First-principles data

We ran RS-DDH on the Sn_Nb defect (site 2 of 2) in Nb₂MoO₈ (P1, triclinic) (1 in every 6 substituted) and found that its calculated largest spacing between adjacent energy levels near the Fermi level is 2.668 eV and its calculated E_LUMO − E_HOMO is 0.000 eV. We ran MS-B86bl on the Cd_Al defect (13-fold site) in Co₃CuAl₄ (P4/mmm, tetragonal) (1 in every 16 substituted) (remark: doubtful: it includes the strain energy of another functional's geometry) and found that its energy of substitution is 1.67 eV. We ran HSE06 on the (100) facet of GaAlSb₂ (Pmn2₁, orthorhombic) (4.3 Å slab) and found that its average nearest-neighbor distance ⟨dNN⟩ is 2.609 angstrom, its film thickness measured between the outermost atomic centers is 2.715 angstrom and its minimum interatomic distance is 2.604 angstrom. When the (010) facet of MgBeSe₂ (Cm, monoclinic) (9.6 Å slab) is calculated with HISS, the EA is 2.91 eV. We ran HSE06 on the (110) facet of MgHfZrPd (P4mm, tetragonal) (6.9 Å slab) and found that its workfunction is 3.72 eV. When the (010) facet of PbS (lead sulfide) (P2₁/m, monoclinic) (6.0 Å slab) is calculated with PBEsol, the specific surface energy is 0.42 J/m². When CsGdS₂ (P6₃/mmc, hexagonal) is calculated with r2SCAN, the largest single-site spin moment (m_max) is 7.004 μB. We ran r2SCAN on FeSi2 (P4/mmm) and found that its cell volume per atom is 12.2 A^3/atom. Measurements on it find a volume of 12.47 Å³/atom (diffraction). We ran LDA on the (001) facet of ScRu₄Sn₆ (I-42m, tetragonal) (14.6 Å slab) and found that its workfunction is 4.66 eV. We ran r2SCAN on Ba₂NiSbO₆ (Fm-3m, cubic) and found that its a is 8.022 angstrom. We ran PBEsol on the Hf_Ga defect (6-fold site) in beta-gallium oxide (C2/m, monoclinic) (1 in every 12 substituted) and found that its energy of substitution is -2.68 eV. We ran HSE06 on FePdNi₄ (C2/m, monoclinic) and found that its net spin moment is 1.14 μB per atom.